Computed values

- ScNiCr2O6 (R3, #146), uniaxial strain ∥ [11-20]: -2.4%: GGA-PBEsol cell volume per atom 9.7 Å³/atom
- Ca2Pt2GaSn3 (Cm, #8): r²SCAN cell volume per atom 21.9 Å³/atom
- ZnAuAg3 (Cm), Cm order with 100% unlike pairs: r²SCAN lattice constant b 4.060 Å, density 11.67 g/cm³, average nearest-neighbour interatomic distance 2.791 Å
- Nb4Si2BC (P312): MACE-MPA-0 (machine-learned potential) elastic stiffness c44 128.6 GPa, ν (Hill average) 0.273, longitudinal acoustic velocity (polycrystalline average) 6.300 km/s, shear sound speed (polycrystalline) 3.519 km/s, Θ_D (elastic) 481.0 K
- YSc2SiC (P4/mmm, #123): r²SCAN density 3.845 g/cm³, average nearest-neighbour interatomic distance 2.443 Å, a-axis lattice constant 4.455 Å, c lattice constant 4.765 Å, mean distance d_avg of the 12 nearest atoms from the Si site 3.224 Å
- Ba3SrNb2O9 (P-3m1, #164): r²SCAN (remark: doubtful: the result may have an error that comes from the set-up or the analysis) electron effective mass 0.93 m_0
- CsHfSb (P4/nmm): LDA (remark: doubtful: it includes the strain energy of another functional's geometry) formation energy per atom -0.32 eV per atom
- Ge5SnSe4Te2 (Pmm2, #25): r²SCAN density 5.871 g/cm³, a-axis lattice constant 3.772 Å, lattice constant b 11.79 Å, c lattice constant 6.696 Å, mean distance d_avg of the 6 nearest atoms from the Ge site 2.918 Å
- ZnZrO3 (Pnma, #62): GGA-PBEsol cell volume per atom 11.3 Å³/atom
- Mn6ZnSn (Pm, #6), 8 GPa: EV93 total magnetic moment per atom 0.08 μB per atom
- Cd4S3Se (Pc, #7): Stillinger-Weber (force field) E − E(Pmn21 ordering) 1.036 meV per atom
- CeCuPb (P63/mmc, #194): SevenNet-0 (machine-learned potential) VRH shear modulus G 16.19 GPa, Hill Young's modulus E_H 44.01 GPa, elastic stiffness c11 97.36 GPa, elastic stiffness c12 65.34 GPa, elastic stiffness c13 45.58 GPa, elastic stiffness c33 43.16 GPa
- Co6GaAl5 (Cmmm, #65): vdW-DF3-opt1 DOS near E_F (about ±0.4 eV) 0.520 states/eV per atom
- monoclinic double perovskite Sr2CrSbO6 (C2/m, #12), 120° spin-spiral state: HSE largest on-site spin moment 2.818 μB, ΔE relative to the FM-initialised state 1.461 meV per Cr atom [experiment: Sr2CrSbO6 (P-1): ordered moment 2.368 μB (for Cr, 2 K, neutron powder diffraction)]
- SrIr2In9 (P6/mmm), -1.2% biaxial strain in the (11-20) plane: SG4 DOS near E_F (about ±0.4 eV) 0.310 states/eV per atom
- CBr4 phase II, 2 GPa: HSE06+D3(BJ) calculated band-gap energy 3.91 eV
- MgYCu2 (Fm-3m): GGA-PBEsol a-axis lattice constant 6.559 Å, density 5.655 g/cm³, average nearest-neighbour interatomic distance 2.840 Å
- SrCuS2 (Cmcm, #63): WC DOS near E_F (about ±0.2 eV) 0.147 states/eV per atom
- C30H36Br2N2O4 (P-1, #2): LDA formation energy per atom -0.27 eV per atom
- Ta3WC3 (R3m): GGA-PBEsol DOS near E_F (about ±0.2 eV) 0.451 states/eV per atom
- Pt2VS6 (C2/m, #12): HSE total magnetic moment per atom 0.11 μB per atom
- Hg2Sn2SeTe3 (C2/m, #12): GGA-PBEsol cell volume per atom 27.7 Å³/atom
- WSnPtS6 (P3m1, #156): revTPSS DOS near E_F (about ±0.2 eV) 0.171 states/eV per atom
- RbMnCl3 (P4/mbm, #127), collinear up-up-down state: N12 largest on-site spin moment 4.387 μB, E − E(FM start) -47.88 meV per Mn atom [experiment: RbMnCl3 (phase not stated): ordered moment 4.2 μB (for Mn, 4.2 K, from (102) magnetic line, neutron diffraction)]